Simulation summary

compound & space group & method & result & observed \\
\hline
orthorhombic Nb$_5$Ga$_{13}$ & Cmmm & DFT (PBE) & total magnetic moment per atom 0.0 μB per atom & - \\
RhTe6Cl3 & R-3c & r2SCAN+D4 & formation enthalpy -0.5 eV per atom & - \\
Pt2SnSi & P21/c & DFT (r2SCAN) & average volume per atom 17 Å³ per atom & - \\
V4CP3 & P63/mmc & DFT (r2SCAN) & average volume per atom 12 Å³ per atom & - \\
trigonal EuBiGeO$_6$ & P312 & r2SCAN+rVV10 & average volume per atom 13 Å³ per atom & - \\
orthorhombic Li$_2$CrMoO$_4$ & Pmc2$_1$ & DFT (r2SCAN) & theoretical density 5.20 g/cc; energy above the lowest-energy combination of other phases 135 meV/atom; cohesion energy 5.08 eV per atom; Fermi-level density of states 0.05 per eV per atom & - \\
orthorhombic germanium dichloride (GeCl$_2$) & Pnma & hybrid DFT (HSE06) & calculated bandgap energy 3.9 eV & - \\
orthorhombic K$_2$BaI$_4$ & Pbam & r2SCAN+rVV10 & total magnetic moment per atom 0.0 μB per atom & - \\
trigonal LaCrTeO$_6$ & P$\bar{3}$1c & r2SCAN+U & calculated bandgap energy 3.2 eV & - \\
monoclinic thallium selenate (Tl$_2$SeO$_4$) & C2 & r2SCAN+rVV10 & modulus of elasticity in shear 12 GPa; Young modulus 31 GPa & - \\
monoclinic Hg$_4$CdO$_4$ & C2/m & r2SCAN+rVV10 & formation enthalpy -0.6 eV per atom & - \\
trigonal Hf$_2$TeS$_3$ & P$\bar{3}$m1 & rev-vdW-DF2 & average volume per atom 24 Å³ per atom & - \\
FeCr2N4 & Fd-3m & DFT (r2SCAN) & total magnetic moment per atom 1.1 μB per atom & - \\
hexagonal ZrBe$_2$ & P6/mmm & DFT (PBE) & formation enthalpy -0.2 eV per atom & - \\
BaSrTh2O6 & R3 & DFT (r2SCAN) & total magnetic moment per atom 0.0 μB per atom & - \\
orthorhombic NaLiScF$_5$ & Cmc2$_1$ & DFT (r2SCAN) & average volume per atom 14 Å³ per atom & - \\
triclinic NaTi$_2$O$_4$ & P1 & DFT (r2SCAN) & formation enthalpy -3.0 eV per atom & - \\
trigonal Ga$_2$Sn$_5$S$_{11}$ & P$\bar{3}$m1 & DFT (r2SCAN) & formation enthalpy -0.5 eV per atom & - \\
orthorhombic lithium orthotantalate (Li$_3$TaO$_4$) & Pmn2$_1$ & DFT (r2SCAN) & average volume per atom 11 Å³ per atom & Li3TaO4 (C2/c): volume = 9.43 Å³/atom (293 K, diffraction) \\
tetragonal BaHg$_3$Tl & I$\bar{4}$m2 & DFT (r2SCAN) & calculated bandgap energy 0.0 eV & - \\
La2CoCrO6 & R-3 & r2SCAN+U & theoretical density 7.04 g/cc; energy above the lowest-energy combination of other phases -2 meV/atom & - \\
rhombohedral HgCdTe$_2$ & R32 & r2SCAN+rVV10 & formation enthalpy -0.2 eV per atom & - \\
tetragonal KZnBi$_2$ & I4/mmm & DFT (r2SCAN) & bulk modulus K 24 GPa & - \\
cubic LiCuZnSi & F$\bar{4}$3m & DFT (r2SCAN) & total magnetic moment per atom 0.0 μB per atom & - \\
Co4SiP3 & Pm & DFT (r2SCAN) & total magnetic moment per atom 0.0 μB per atom & - \\
cubic Mn$_3$InB & Pm$\bar{3}$m & a learned potential, on a structure that the potential relaxed and DFT didn't & V$_{MLIP}$ (MLIP-relaxed geometry, not DFT-relaxed) 13.84 Å³ per atom; energy of formation ΔE$_f$ from a machine-learned interatomic potential at the geometry optimized with that potential rather than DFT -0.060 eV per atom; machine-learned force field energy above the hull of competing phases (MLFF-optimised geometry, not optimised by DFT) 137 meV/atom & - \\
cubic Cs$_2$KTlCl$_6$ & Fm$\bar{3}$m & HSEsol & formation enthalpy -1.6 eV per atom & - \\
monoclinic HBr$_2$ & P2$_1$/c & hybrid DFT (HSE06) & calculated minimum direct energy gap 3.18 eV & - \\
monoclinic Rb$_2$WNF$_5$ & Cm & hybrid DFT (HSE06) & calculated bandgap energy 4.8 eV & - \\
hexagonal Ni$_6$SiAs$_2$ & P$\bar{6}$2m & DFT (PBE) & average volume per atom 12 Å³ per atom & - \\
monoclinic BiCdO$_2$Cl & P2$_1$/m & r2SCAN+D4 & theoretical density 6.91 g/cc; energy above the lowest-energy combination of other phases -17 meV/atom & - \\
tetragonal ScMn$_3$FeIr$_5$ & I4$_1$md & DFT (r2SCAN) & formation enthalpy -0.5 eV per atom & - \\